Simulation summary

CoZnB (space group C2/m) | r2SCAN | ΔH_f: -0.15 eV per atom
trigonal Al1 Ca1 I1 O6 (space group P312) | r2SCAN | volume per atom: 12.2 Å^3/atom
tetragonal Co1 Ga1 Mn2 (space group P4/mmm), (111) face | r2SCAN | work function Φ: 4.45 eV
orthorhombic C1 Mn1 Mo1 (space group Fdd2), double counting: fixed, bands: r2scan, kelvin: 600 | r²SCAN+DMFT at 600 K with a fixed double counting, paramagnetic | DMFT spectral gap in the paramagnetic state: 0.0 eV | DMFT long-time local moment along one axis in the paramagnetic state, maximum over sites: 0.97 Bohr magnetons | largest instantaneous local magnetic moment along one axis from DMFT: 2.21 Bohr magnetons
tetragonal Cl2 Li4 O1 (space group I4/mmm) | r2SCAN | shear modulus μ: 29 GPa | Young's modulus: 72 GPa
monoclinic Ag1 Cu1 O2 (space group C2) | r²SCAN+U | volume per atom: 12.5 Å^3/atom; vs experiment: Ag1 Cu1 O2 (R-3m): volume 12.39 Å³/atom (diffraction)
monoclinic Cd1 Cu2 Se1 Sn1 Te3 (space group Cm) | r²SCAN+rVV10 | ΔH_f: -0.28 eV per atom
orthorhombic Li1 Na1 Pd1 Se2 (space group Cmc21) | r²SCAN+rVV10 | shear modulus μ: 17 GPa | Young's modulus: 46 GPa
monoclinic Al1 O5 Sr2 Y1 (space group P21/m) | r2SCAN | computed smallest valence-to-conduction band separation at the same k-point: 4.21 eV
Sr2AlSbO6 (space group Fm-3m) | r²SCAN+rVV10 | ΔH_f: -2.87 eV per atom
rhombohedral C3 Cr5 (space group R-3m) | r2SCAN | largest site-resolved magnetic moment: 1.98 Bohr magnetons | magnetisation μ_0M: 0.00 T | absolute DOS spin polarization at E_F: 0.00 %
monoclinic Br4 Li1 Tl1 (space group P21/c), (11-1) face | r²SCAN+rVV10 | γ_surf: 0.22 J/m2
rhombohedral Po1 Sb2 Te2 (space group R-3m) | r²SCAN+rVV10 | bulk modulus K: 32 GPa
orthorhombic Ag2 Ge1 Mg1 S4 (space group Pmn21) | r2SCAN | ΔH_f: -0.65 eV per atom
o-lithium manganese(III) oxide | HSE06 | computed smallest valence-to-conduction band separation at the same k-point: 3.57 eV | volumetric mass density: 4.25 g cm⁻³ | E_hull (compound itself excluded from the hull): -46 meV per atom; vs experiment: density 4.2 g/cm³ (orthorhombic)
monoclinic Ca1 Te5 Ti2 (space group P21/m) | r2SCAN | computed band gap: 0.00 eV
AgAlI4 (space group I-4) | r2SCAN | shear modulus μ: 5 GPa | Young's modulus: 12 GPa
V4WO9 (space group P-1) | r²SCAN+U | energy of the lowest non-altermagnetic order relative to the lowest altermagnetic order: -0.7 meV per magnetic atom
monoclinic Ba1 Cr1 Mn1 O6 (space group P21/m) | r²SCAN+U | computed band gap: 1.23 eV
CaSb4Te4 (space group P-3m1) | r²SCAN+rVV10 (remark: without spin-orbit coupling) | computed band gap: 0.00 eV
Zr2Nb3Fe7 (space group P-3m1) | r2SCAN | volume per atom: 14.8 Å^3/atom
monoclinic Li1 Ni3 O6 (space group C2/m) | r²SCAN+U+rVV10 | volume per atom: 9.7 Å^3/atom
orthorhombic Ge1 Ru1 Ti4 (space group Cmc21) | r2SCAN | computed band gap: 0.00 eV
gamma-magnesium orthosilicate, (211) face | r2SCAN | γ_surf: 1.75 J/m2